Computed values

intermetallic BaIr (R-3m, No. 166)
functional: LAK
N(E) within ~0.2 eV of E_F: 1.346 states/eV per atom
⟨v_F⟩: 2.930 10⁵ m/s

MgBeGe2As2P2 (C2)
functional: r²SCAN
formation energy: -0.3 eV/atom

Sc2CF2 (R-3m, No. 166), +2.25% biaxial strain in the (0001) plane, other dimensions held
functional: HISS
theoretical E_g (direct): 2.963 eV

BiSeO (I4/mmm, No. 139)
functional: PBEsol+D3
formation energy: -0.9 eV/atom

scandium niobium telluride (Sc4NbTe4) (C2/m, No. 12), on the lattice of Sc4SbTe4
functional: r²SCAN
N(E) within ~0.2 eV of E_F: 0.438 states/eV per atom

LaPdBi2 (P4/nmm)
functional: r2SCAN+SOC
formation energy: -0.8 eV/atom

NiAs-type PtSn (P63/mmc)
functional: LAK
average volume per atom: 21 Å3/atom
measured: volume = 19.78 Å³/atom (diffraction)

tetradymite-type Sb2SeTe2
functional: HSE06+D3(BJ)
average volume per atom: 29 Å3/atom
measured: volume = 30.32 Å³/atom (302 K, diffraction)

intermetallic TiW2 (Fd-3m, No. 227)
functional: HSE
N(E) within ~0.2 eV of E_F: 0.289 states/eV per atom

GeBiTe3 (R-3, No. 148), +3% uniaxial strain along [1-100]
functional: rVV10
remark: doubtful: the gap is so narrow that the bands may be crossed or inverted
theoretical energy band gap: 0.0 eV

intermetallic Zr2TiZn (P42/mmc, No. 131)
functional: GGA-PBEsol
frequency of the lowest Γ-point optical mode (negative values denote imaginary frequencies): 106.2 cm⁻¹
phonon-induced electrical resistivity parallel to the basal plane at 300 K: 42.66 uOhm cm
ρ_c (phonon-limited, 300 K): 50.31 uOhm cm
dimensionless electron–phonon coupling λ_el-ph: 0.512
electron mean free path at 300 K: 4.297 nm

ordered Mg0.25Cd0.25Zn0.5S (I-42m, No. 121)
functional: CAM-B3LYP
isotropic shear modulus μ (Hill approximation): 29.06 GPa
isotropic Young's modulus in the Voigt–Reuss–Hill (VRH) scheme: 76.43 GPa
C11: 90.96 GPa
C12: 56.80 GPa
C13: 57.07 GPa
C33: 95.72 GPa